Simulation summary

ordered Hf0.75Ti0.25O2 in P-4m2, tetragonal (under 12 GPa) was studied in GGA-PBE, where its volume per atom equals 10.3 Å³/atom.

SnGe3 in P63mc (-3% uniaxial strain along [0001]) was studied in r²SCAN, where its volume per atom equals 25.3 Å³/atom.

ordered Cd0.25Zn0.75Te in P-43m, cubic was studied in Stillinger-Weber (force field), where its volume per atom equals 29.7 Å³/atom.

Within GGA-PBE, Ba2SeI2 in Ibam, orthorhombic is found to have a volume per atom of 48.8 Å³/atom.

Within PET-OMAD-S (machine-learned potential), InGaBN3 in P3m1, trigonal is found to have a volume per atom of 10.8 Å³/atom.

Zr2CO in P4/mmm, tetragonal was studied in GGA-PBE, where its volume per atom equals 12.6 Å³/atom.

Within PET-OMAD-S (machine-learned potential), Ni2Sc in Fd-3m, cubic (biaxial ε∥ = +0.5%, (001) plane) is found to have a volume per atom of 13.2 Å³/atom. Measurements on unstrained Ni2Sc (Fd-3m) find a volume of 13.72 Å³/atom (diffraction).

B1 AgCl (biaxial ε∥ = +1.5%, (110) plane) was studied in vdW-DF, where its volume per atom equals 24.3 Å³/atom. Experiment gives unstrained AgCl (Fm-3m) a volume of 21.33 Å³/atom (diffraction).

ZrTiSrBaO6 in F-43m, cubic was studied in GGA-PBEsol, where its volume per atom equals 13.3 Å³/atom.

Ga3AlSb4 in R3m was studied in GGA-PBEsol, where its volume per atom equals 28.8 Å³/atom.

Within PET-OMat-S (machine-learned potential), W4Ta2CN5 in P3m1, trigonal is found to have a volume per atom of 10.5 Å³/atom.

Within PET-MAD-S 1.6 (machine-learned potential), InYBa2Se5 in Cmc2_1, orthorhombic (biaxial ε∥ = -1%, (001) plane) is found to have a volume per atom of 30.1 Å³/atom. Experimentally, unstrained InYBa2Se5 (Cmc21) has a volume of 29.37 Å³/atom (153 K, diffraction).

AuNiSi4 in P4/mmm, tetragonal was studied in PET-OMat-S (machine-learned potential), where its volume per atom equals 16.0 Å³/atom.

Within GGA-PBE, NaYZr2O6 in Amm2 (started as Amm2) is found to have a volume per atom of 14.3 Å³/atom.

TaFeBa2O6 in P4/mmm, tetragonal (under 12 GPa) was studied in GGA-PBEsol, where its volume per atom equals 12.1 Å³/atom.

L12 Rh3Ta was studied in MACE-MPA-0 (machine-learned potential), where its volume per atom equals 14.9 Å³/atom. Experimentally, it has a volume of 14.38 Å³/atom (diffraction).

SnHfO4 in Imma, orthorhombic was studied in GGA-PBEsol, where its volume per atom equals 15.1 Å³/atom.

Within GGA-PBE, Ni2YB2C in I4/mmm, tetragonal (biaxial ε∥ = +3%, (110) plane) is found to have a volume per atom of 11.4 Å³/atom.

MnCrO4 in Cmmm, orthorhombic (under uniaxial strain of +2.4% in the [001] direction) was studied in MACE-MPA-0 (machine-learned potential), where its volume per atom equals 10.0 Å³/atom. Experiment gives unstrained MnCrO4 (Cmcm) a volume of 12.84 Å³/atom (298 K, diffraction).

Within GGA-PBEsol, Co2Fe3 in I4/mmm, tetragonal is found to have a volume per atom of 11.0 Å³/atom.

Within LDA, SnGeO2 in P4/nmm is found to have a volume per atom of 14.7 Å³/atom.

Within GGA-PBEsol, SbTe3 in R3m, rhombohedral is found to have a volume per atom of 30.2 Å³/atom.

Within rigid-ion Morse (force field), ordered Mg0.5Zn0.5O in Imma, orthorhombic is found to have a volume per atom of 9.3 Å³/atom.

TiZrSr2O6 in P4mm, tetragonal was studied in GGA-PBEsol, where its volume per atom equals 13.0 Å³/atom.